Computed values

Bi4O3S3 (C2) was studied in r²SCAN+D3(BJ)-ATM, where its mean atomic volume equals 21.7 Å^3/atom.

Within GGA-PBE, FeNi2Ge (P4/mmm) (-2% biaxial strain in the (001) plane) (remark: not the ground state) is found to have a mean atomic volume of 11.5 Å^3/atom.

Within rev-vdW-DF2, TaAl (Cmmm) is found to have a mean atomic volume of 16.7 Å^3/atom.

Within r²SCAN, Mg2Sn2Se3S (I4/mmm) (at 1 GPa) is found to have a mean atomic volume of 23.2 Å^3/atom.

CaMg2N2 (calcium magnesium nitride) (P-3m1) was studied in PET-OMat-S (machine-learned potential), where its mean atomic volume equals 13.4 Å^3/atom.

Within r²SCAN+D3(BJ), WMoS2Te2 (Cm) (-0.75% biaxial strain in the (100) plane) is found to have a mean atomic volume of 22.0 Å^3/atom.

Ta2O5 (tantala) (Cmmm) (started as Cmmm) was studied in MACE-MPA-0 (machine-learned potential), where its mean atomic volume equals 14.2 Å^3/atom. Experiment gives Ta2O5 (Pmmm) a volume of 12.73 Å³/atom (diffraction).

CuPt-ordered In2PAs (+2% biaxial strain in the (0001) plane) was studied in MACE-MPA-0 (machine-learned potential), where its mean atomic volume equals 28.8 Å^3/atom.

Within SevenNet-l3i5 (machine-learned potential), ZrN (zirconium mononitride) (P63/mmc) (-1% uniaxial strain along [0001]) is found to have a mean atomic volume of 12.2 Å^3/atom. As measured, unstrained ZrN (Fm-3m) has a volume of 11.99 Å³/atom (diffraction).

Within PET-OMat-S (machine-learned potential), CoAg (P-6m2) is found to have a mean atomic volume of 14.5 Å^3/atom.

Within PET-OMAD-S (machine-learned potential), In5Ga3Te8 (C2) (+0.8% biaxial strain in the (100) plane) is found to have a mean atomic volume of 29.8 Å^3/atom.

Within r²SCAN+D3(BJ), SnReS2Se2 (P3m1) is found to have a mean atomic volume of 21.5 Å^3/atom.